Calculated properties

Li₃SbSe₄ (P-43m) | HSE06 | calculated direct gap Eg,dir: 3.000 eV
CdZnSn2As4 (I-4), at 4.5 GPa | HSE06 | calculated direct gap Eg,dir: 0.783 eV
SrCa2F6 (P-31m), +0.8% biaxial strain in the (0001) plane | HSE06 | calculated direct gap Eg,dir: 8.739 eV | strain energy per atom: 0.493 meV per atom | average of the two in-plane principal stresses (tension taken as positive): 0.578 GPa
ordered In₀.₆Al₀.₄As (R3m), at 3 GPa | WC | calculated direct gap Eg,dir: 0.314 eV
LiTaIrAl (F-43m), at 4 GPa | HSE06 | calculated direct gap Eg,dir: 2.104 eV
Ga2Al3P3As2 (Imm2), at 3 GPa | mBJ | calculated direct gap Eg,dir: 2.276 eV
LaRhF6 (R-3), on the lattice of YRhF6 | HSE06 | calculated direct gap Eg,dir: 4.604 eV
ordered Mg₀.₂₅Cd₀.₇₅Te (P-4m2) | HSE06 | calculated direct gap Eg,dir: 1.875 eV
rock-salt BrNa, +3.38% [110]/[001] shear strain | r²SCANh | calculated direct gap Eg,dir: 5.608 eV | strain energy per atom: 1.017 meV per atom | stress in shear: 0.341 GPa; vs measured: unstrained BrNa (Fm-3m): band gap = 7.1 eV
Be₄CN₈Si₃ (C2) | EV93 | calculated direct gap Eg,dir: 3.796 eV
Pb₃S₄ (Pbam) | r²SCAN-L (remark: doubtful: the gap is so narrow that the bands may be crossed or inverted) | calculated direct gap Eg,dir: 0.078 eV
As₂B₃Sb (P3m1), under biaxial strain of -0.75% in the (10-10) plane | B3PW91 | calculated direct gap Eg,dir: 2.707 eV
Al₂InP₂Sb (Cm) | SOGGA11-X | calculated direct gap Eg,dir: 3.450 eV
AsInS₄ (I-4) | HSE06 | calculated direct gap Eg,dir: 3.427 eV
Ag₂BScSe₄ (I-4) | HSE06 | calculated direct gap Eg,dir: 2.730 eV | hole effective mass mh* harmonically averaged over directions: 1.511 mₑ
S₅Sb₄ (P2₁), at 3 GPa | HSE06+D3(BJ) | calculated direct gap Eg,dir: 1.717 eV
AcKSe₂ (R-3m) | HSE06 | calculated direct gap Eg,dir: 3.599 eV
Bi₂Se₆Sr₃ (R-3m), uniaxial [1-100] strain of -1.5%, laterally clamped | HISS | calculated direct gap Eg,dir: 1.460 eV
HgS₂Se₂Zn₃ (Pm), +1% [100] uniaxial strain | DD-PBE0+SOC | calculated direct gap Eg,dir: 1.707 eV
2H-MoTe₂ (P6₃/mmc), at 2 GPa | HSE06 | calculated direct gap Eg,dir: 1.465 eV; vs measured: MoTe2 (P63/mmc) at ambient pressure: smallest direct gap = 1.03 eV (room-temperature photoluminescence)
Na₂PSe₄Tl (I-42m), at 4 GPa | r²SCAN | calculated direct gap Eg,dir: 2.260 eV
As₃CsMgZn₃ (Pmm2), constrained to the CsCdZn₃As₃ lattice | HSE06 | calculated direct gap Eg,dir: 0.989 eV
AgAt (F-43m) | HSE06 | calculated direct gap Eg,dir: 1.479 eV
LaCu2InO4 (P-3m1) | HSE06 | calculated direct gap Eg,dir: 2.378 eV